Simulation summary

* AlB2-type MoB2, under biaxial strain of -1% in the (0001) plane: DFT (PBEsol) mean density of states in a window of roughly ±0.2 eV centred on E_F 0.480 states/eV per atom, average v_F 6.575 10⁵ m/s, ΔE vs. the undeformed cell 2.878 meV atom⁻¹, direction-averaged in-plane stress σ_ip (positive for tension) -5.207 GPa
* GaAs [No. 166]: DFT-LDA (remark: without LO-TO splitting) highest-frequency Γ mode without LO–TO splitting 281 cm-1 [experimental value: GaAs (F-43m): highest zone-centre phonon 268.2 cm⁻¹ (far-infrared ellipsometry)]
* CoWP [Pnma], +3% biaxial strain in the (001) plane: CHGNet 0.3.0 (machine-learned potential) (remark: doubtful: it relaxed to a cell whose proportions differ from the given one's by over 8%) ΔE vs. the undeformed cell 8.906 meV atom⁻¹, direction-averaged in-plane stress σ_ip (positive for tension) 3.861 GPa
* ordered Hf0.75Zr0.25O2 [No. 25], pressure: 6 GPa: DFT (PBE) mean atomic volume 11 Å3/atom
* NaMgP [No. 129]: r2SCAN+D4 mean atomic volume 21 Å3/atom
* ordered NbSeS0.5Te0.5, 2D sheet, uniaxially strained in-plane by +1%, normal to a shortest lattice vector: MACE-MPA-0 (machine-learned potential) ΔE vs. the undeformed cell 0.758 meV atom⁻¹, σ_2D (uniaxial, tensile positive) 0.691 N/m
* TiMo3Co8 [P-4m2]: r2SCAN meta-GGA mean density of states in a window of roughly ±0.4 eV centred on E_F 1.067 states/eV per atom, spin polarization near E_F -20.90 %, largest local magnetic moment (spin contribution) 1.875 Bohr magnetons
* HfSnS4 [No. 15]: SCAN (remark: doubtful: it includes the strain energy of another functional's geometry) total-energy difference E − E(ordered I-4m2) -18.00 meV atom⁻¹